Computed values

Compound	Symmetry	Case	observed	Functional	Remark	Result
BaBi2US6	R-3	-	-	r²SCAN+rVV10	-	electron density-of-states effective mass 6.9 m_0; effective density of states for electrons at room temperature 4.6e+20 cm^-3; separation between the lowest conduction band and the next one of the same spin 0.27 eV; energy offset to the CBM of the other spin channel 0.61 eV; effective hole mass 3.5 m_0; m*_DOS,h 5.3 m_0
InRh2Y2	Immm	-	-	r²SCAN	-	rigidity modulus 33.8 GPa; Young's modulus (Y) 91.9 GPa; Poisson's coefficient ν 0.36; density ρ 7.79 g/cc; bulk modulus of elasticity 107 GPa; universal elastic anisotropy index 0.56
AlFeMnNi	F-43m	-	-	r²SCAN with spin–orbit coupling	-	orbital moment μL of Mn for spins parallel to the a axis 0.010 μ_B; orbital moment μL of Fe for spins parallel to the a axis 0.007 μ_B; orbital moment μL of Ni for spins parallel to the a axis 0.023 μ_B
Na3SbTb2Te6	C2/m	-	-	HSE06	4f levels left out	calculated Eg (direct) 2.39 eV; calculated Eg^SOC 2.16 eV; calculated min. direct gap (incl. SOC) 2.22 eV
Mg2MnSbO6	P1	-	-	r²SCAN+U	-	single-crystal elastic constant C11 311 GPa; single-crystal elastic constant C12 126 GPa; single-crystal elastic constant C13 111 GPa; single-crystal elastic constant C22 274 GPa; single-crystal elastic constant C23 97.3 GPa; single-crystal elastic constant C33 285 GPa
F5FeSr	Cm	-	F5FeSr (P21/c): volume = 13.46 Å³/atom (diffraction)	r²SCAN+U	-	average volume per atom 14.9 Å^3/atom
AgHfS3Tl	P21/m	-	-	r²SCAN	-	thallium 6s occupation number per atom 1.9; centroid of the occupied Tl 6s PDOS (E_VBM = 0) -4.60 eV; thallium 6p occupation number per atom 0.9; silver 4d occupation number per atom 9.7; centroid of the occupied Ag 4d PDOS (E_VBM = 0) -4.03 eV; hafnium 5d occupation number per atom 2.6
SrLaCu4	Pmmm	-	-	r²SCAN	-	bulk modulus B0 60 GPa
GaSe8TiV3	R3m	-	-	r²SCAN	-	calculated Eg (direct) 0.40 eV
Cs3Sc2Te6Y	C2/m	-	-	r²SCAN+rVV10	-	avg. Bader charge (Cs) 0.75 e; avg. Bader charge (Y) 1.87 e; avg. Bader charge (Sc) 1.73 e; avg. Bader charge (Te) -1.26 e
CuIrSr3	Pmmn	iridium-193 Mössbauer spectra	-	r²SCAN	-	isomer shift at Ir nuclei with respect to a metallic Ir absorber 1.91 mm/s
C6Cs3N6NaRe6Se8	Pmn21	-	-	HSE06	-	calculated Eg (direct) 2.80 eV; calculated Eg^SOC 2.61 eV; calculated min. direct gap (incl. SOC) 2.62 eV
B2Ba2Fe2MgO18P4	P1	-	-	r²SCAN+U	-	Curie point 3.0 K; T_MFA 24 K; Curie–Weiss θ -25 K; total magnon bandwidth W_mag 2.0 meV
Ca2Sb3Sr3	P63/mcm	-	-	r²SCAN+rVV10	-	net spin magnetisation including spin-orbit coupling 0.98 μB per formula unit
AgLa3	Imm2	-	-	r²SCAN	-	average volume of lanthanum atoms by Bader partitioning 31.9 Å³; average volume of silver atoms by Bader partitioning 32.5 Å³
Cu5Y2Zn5	Pmmm	-	-	r²SCAN	-	Y 4d partial density of states at the Fermi level per eV per Y atom 1.24; Cu 3d partial density of states at the Fermi level per eV per Cu atom 0.11; Zn 3d partial density of states at the Fermi level per eV per Zn atom 0.013